First-principles data

TiOF2 [P1] | r²SCAN | theoretical electronic band gap 2.89 eV; vs observed: TiOF2 (cubic, Pm-3m): band gap = 2.97 eV (powder, UV-Vis diffuse reflectance)